Computed values

* W3Ta2C5 (space group P-6m2, no. 187): optB86b-vdW D(E) averaged from about 0.2 eV below to about 0.2 eV above E_F 0.433 states/eV per atom
* PtAg5 (space group P-62m, no. 189): SCAN (remark: doubtful: it includes the strain energy of another functional's geometry) formation energy 0.00 eV atom⁻¹
* NiAu2Zn3 (space group P4/mmm): GGA-PBEsol D(E) averaged from about 0.2 eV below to about 0.2 eV above E_F 0.343 states/eV per atom
* Si3CGe2 (space group I-4m2, no. 119), under uniaxial strain of -2.4% in the [110] direction: optPBE-vdW average volume per atom 17.5 Å3/atom
* AsSCl (space group P6_3mc, no. 186): PET-MAD-S 1.6+D3(BJ) (machine-learned potential) formation energy -0.45 eV atom⁻¹
* ScAg3As2O8 (space group C2/m, no. 12), under uniaxial strain of +3% in the [010] direction: r²SCAN average volume per atom 13.5 Å3/atom
* Pt2AuCu5 (space group I4/mmm): HSE average volume per atom 13.6 Å3/atom
* MoIr3 (space group P6_3/mmc, no. 194): DFT-LDA (remark: doubtful) D(E) averaged from about 0.2 eV below to about 0.2 eV above E_F 0.665 states/eV per atom
* TaTi2SiC4 (space group P3m1), -2.4% uniaxial strain along [0001]: GGA-PBEsol (remark: without LO-TO splitting) ω_max(Γ) 757 1/cm
* TiNi (space group Pmma, no. 51), lattice parameters set to TiPd values: HISS (remark: without LO-TO splitting) ω_max(Γ) 184 1/cm
* Al2In2PAsSb2 (space group Fmm2, no. 42), under uniaxial strain of -1% in the [100] direction: r2SCAN+D3(BJ) average volume per atom 27.4 Å3/atom
* Ag2SiSeTe2 (space group Cmc2_1, no. 36): PET-MAD-S 1.6 (machine-learned potential) average volume per atom 28.3 Å3/atom
* BiGaF6 (space group R-3, no. 148): HSE average volume per atom 16.4 Å3/atom
* B4PAsSb2 (space group I-42m, no. 121), (001)-plane biaxial strain: +3%, cell clamped out of plane: SevenNet-l3i5 (machine-learned potential) strain energy 24.63 meV atom⁻¹, average in-plane stress (tensile positive) 8.087 GPa
* KAgCdS2 (space group P2/c, no. 13): r²SCAN cell length a 7.142 Å, unit-cell parameter b 5.518 Å, lattice parameter c 6.937 Å, crystallographic density D_x 4.056 g/cc, average nearest-neighbor distance 2.575 Å, conventional-cell β 104.4 °
* Mo2VC (space group P6_3/mmc, no. 194): r2SCAN+D3(BJ) D(E) averaged from about 0.2 eV below to about 0.2 eV above E_F 0.559 states/eV per atom, near-E_F spin polarization 22.68 %, max. atomic spin moment m_s 1.158 μB
* ordered In0.2Al0.8P (space group Imm2, no. 44), applied [100]–[001] shear of +2.25%: HSE calculated direct gap E_g,dir 2.102 eV
* Ta5VCN5 (space group P3m1): HSE formation energy -1.09 eV atom⁻¹
* BaAu2SnTe4 (space group I222, no. 23): r²SCAN lowest ω_opt(Γ) (< 0 if imaginary) 22.46 1/cm
* fergusonite LaNbO4 (space group C2/c), +1.6% uniaxial strain along [001]: r²SCAN average volume per atom 14.1 Å3/atom [experiment: unstrained LaNbO4 (C2/c): volume 13.95 Å³/atom (diffraction)]
* Ag2ZnSiSSe3 (space group Cm, no. 8): PET-OMAD-S (machine-learned potential) lowest ω_opt(Γ) (< 0 if imaginary) 40.65 1/cm
* AlPOS3 (space group P1): DFT-LDA formation energy -1.21 eV atom⁻¹
* LiAlI4 (space group I-4, no. 82), -1% equibiaxial strain in (100): PET-MAD-S 1.6 (machine-learned potential) average volume per atom 39.9 Å3/atom
* wurtzite CdTe (space group P63mc), +1.5% shear strain between [11-20] and [1-100]: r²SCAN (remark: without LO-TO splitting) ω_max(Γ) 142 1/cm [experiment: unstrained CdTe (F-43m): highest zone-centre phonon 141 cm⁻¹ (Raman scattering)]
* RbLiWO4 (space group I-4, no. 82), under uniaxial strain of -3.6% in the [001] direction: PET-OMAD-S (machine-learned potential) (remark: without LO-TO splitting) ω_max(Γ) 938 1/cm
* LuYInGa (space group P4mm, no. 99): MACE-MPA-0 (machine-learned potential) (remark: doubtful: it relaxed to a cell whose proportions differ from the given one's by over 8%) formation energy -0.52 eV atom⁻¹
* Mg2Cd5STe6 (space group R3m, no. 160): GGA-PBEsol (remark: without LO-TO splitting) ω_max(Γ) 355 1/cm
* Y3Co2Ni (space group P4/mmm, no. 123): optB86b-vdW D(E) averaged from about 0.4 eV below to about 0.4 eV above E_F 0.663 states/eV per atom, near-E_F spin polarization -6.40 %, max. atomic spin moment m_s 0.815 μB
* LaCu2Ga3 (space group P6/mmm), +0.8% biaxial strain in the (10-10) plane: GGA-PBEsol average volume per atom 17.1 Å3/atom
* Fr2Mn2BrCl5 (space group Amm2, no. 38): GGA-PBEsol (remark: not the ground state) polycrystalline longitudinal elastic wave velocity v_l 2.303 km/s, aggregate shear-wave velocity V_S 1.200 km/s, Debye temperature Θ_D from the average sound velocity 129.9 K
* MoRuAl (space group I4mm, no. 107): PET-MAD-S 1.6 (machine-learned potential) (remark: without LO-TO splitting) ω_max(Γ) 338 1/cm
* NbPt (space group P4/mmm): DFT-LDA formation energy -0.70 eV atom⁻¹